DFT (r2SCAN) gives the neutral antimony vacancy (VSb) (site 1 of 2) in Al7P3As2Sb2 in R3m (56 atoms per supercell) (remark: doubtful) a total spin moment per cell of 1 μ_B.

PET-OMat-S (machine-learned potential) predicts that a (1 1 0)-oriented surface of Si-III (hydrogen-terminated film, 11.8 Å thick) has an E_surf with the bulk solid and H2 molecules as reference states of 0.035 J/m².

DFT-PBEsol predicts that a (11-20)-oriented surface of NiTeSe in P3m1 (thickness t = 7.5 Å) has a WF of 4.80 eV.

PBE+D4 predicts that a freestanding sheet of Tl2O in R-3m (1 monolayer) has a calculated min. direct gap of 0.892 eV.

RPBE predicts that the (001) surface of C54 TiSi2 in Fddd (4.3 Å film) has a WF of 3.80 eV. In the lab, TiSi2 (Fddd) shows a work function of 3.95 eV.

DFT (LDA) gives ordered Ga0.5Al0.5P in P-4m2 a cell volume per atom of 19.9 Å^3/atom.

DFT (LDA) gives Fe2CoNiB2 in Fmm2 a calculated band-gap energy of 0.00 eV.

rev-vdW-DF2 predicts that a neutral Sn-on-Ge antisite (site 4 of 4) in SnGe4STe4 in Cm (30-atom cell) (remark: doubtful: the k-points may have missed a band edge, or a crossing of bands) has a calculated widest gap in the density of states around EF of 0.494 eV and a calculated occupied-unoccupied gap of 0.494 eV.

rSCAN gives C substituting for N (next to 2 Al) in YScAl4N6 in Cm (16.7% C) a total spin moment per cell of 1 μ_B and a maximum local spin moment of 0.223 μ_B.

PW91 predicts that a (1 0 0)-oriented surface of ordered NiGe0.5Si0.5 in P21 (thickness t = 14.0 Å) has an electronic density of states near the Fermi level (within about 0.2 eV) of 0.425 states/eV per atom.

HSE06@PBE gives the (100) surface of GeSiO4 in Cmmm (12.1 Å film) a calculated band-gap energy of 4.80 eV.

r2SCAN+rVV10 gives Ag substituting for Pb in beta-PbO in Pbcm (1 in 16) a unit-cell edge length a of 5.907 angstrom, a length of lattice vector b of 5.554 angstrom, a unit-cell edge length c of 4.665 angstrom, a ⟨dNN⟩ (dopant site, 4-fold coordination) of 2.195 angstrom and a ΔV/V (per-atom volumes) of -0.492 %.

GFN1-xTB (tight binding) gives the neutral niobium vacancy (VNb) (site 1 of 3) in NbSSe in P-6m2 (36 atoms per supercell) an electronic density of states near the Fermi level (within about 0.4 eV) of 1.106 states/eV per atom.

DFT-PBE predicts that a freestanding sheet of ordered Sc2Se0.5S2.5 has an average nearest-neighbor distance of 2.498 angstrom, a thickness d from the bottommost to the topmost atom of 6.298 angstrom, a unit-cell edge length a of 3.534 angstrom, a length of lattice vector b of 13.88 angstrom and a mean bond length at the S site for 3-fold coordination of 2.567 angstrom.

DFT-PBE predicts that a (10-10)-oriented surface of CoZn in P6/mmm (thickness t = 11.3 Å) has an electronic density of states near the Fermi level (within about 0.2 eV) of 0.843 states/eV per atom, a spin polarisation in the vicinity of the Fermi level of -64.49 % and a maximum local spin moment of 1.512 μ_B.

DFT (r2SCAN) gives a (1 0 0)-oriented surface of RuCoGeSi in P21 (thickness t = 4.6 Å) (remark: doubtful) a WF of 4.38 eV.

DFT (r2SCAN) gives LiTiO2 in I41/amd a unit-cell edge length a of 4.047 angstrom, a unit-cell edge length c of 8.427 angstrom, a density of 4.178 g/cm^3, an average nearest-neighbor distance of 2.023 angstrom and a minimum nearest-neighbour distance of 2.023 angstrom. As measured, LiTiO2 (Fm-3m) has a density of 3.8 g/cm³ (powder, cubic, disordered Li and Ti).

DFT-PBE gives a (11-20)-oriented surface of PtPd2Bi3 in R-3c (thickness t = 3.7 Å) a WF of 4.58 eV.

DFT (r2SCAN) gives platinum incorporated on the palladium sublattice (PtPd) in C15 Laves phase BaPd2 in Fd-3m (substitution level 1/16) a substitution energy of -0.38 eV.

HSE06@PBE predicts that a (0 0 1)-oriented surface of ordered Hf0.5Zr0.5O2 in P21 (thickness t = 10.4 Å) has an ionization potential of 5.77 eV.

DFT-PBE gives the (11-20) surface of FeCoNi in P3m1 (3.8 Å film) a WF of 4.31 eV.

HSE06+D3(BJ) gives the (0001) surface of trigonal Te in P3121 (4.0 Å film) a WF of 4.30 eV. When Te (P3121) is measured, the work function is 4.95 eV.

MACE-MPA-0 (machine-learned potential) predicts that TiIrO4 in P21/c has a bulk modulus B of 248 GPa.

PW91 gives Zn substituting for Al (next to 8 Al and 4 Ta) in TaNbAl6 in P4/mmm (16.7% Zn) an electronic density of states near the Fermi level (within about 0.4 eV) of 0.304 states/eV per atom.

EAM (force field) predicts that a (1 1 0)-oriented surface of CoPdNi in I4mm (thickness t = 3.7 Å) has a surface energy γ of 1.82 J/m².

DFT-PBE gives a film with its surfaces parallel to the (11-20) planes of ZnSe (slab thickness of about 8 Å) an ionization potential of 5.87 eV.

PBE+D3(BJ) gives a freestanding sheet of WSSe in Pm (2-layer-thick film) (remark: doubtful) an electron affinity (EA) of 3.72 eV.

DFT (r2SCAN) predicts that Nb6CN2 in P-31m has a density of 8.079 g/cm^3, an average nearest-neighbor distance of 2.169 angstrom, a unit-cell edge length a of 5.341 angstrom, a unit-cell edge length c of 4.972 angstrom and a mean bond length at the Nb site for 3-fold coordination of 2.172 angstrom.

DFT-PBEsol predicts that CoCuSi2 in Pmc21 has a cell volume per atom of 12.3 Å^3/atom.

DFT (LDA) gives ordered Zr0.5Ti0.5Si in P21/m a unit-cell edge length a of 5.112 angstrom, a length of lattice vector b of 3.673 angstrom, a unit-cell edge length c of 6.696 angstrom and a lattice angle β of the conventional cell of 91.31 °.

DFT (r2SCAN) predicts that cadmium incorporated on the aluminum sublattice (CdAl) (site 1 of 2) in ScInAl2O6 in R3 (substitution level 1/8) (remark: doubtful) has a total spin moment per cell of 1 μ_B.

DFT (r2SCAN) gives the neutral lead vacancy (VPb) in Y5Pb3 in P63/mcm (32 atoms per supercell) an avg. 1NN radial relaxation around the defect (+ outward, − inward) of -0.010 angstrom and a greatest distance moved by any host atom of 0.111 angstrom.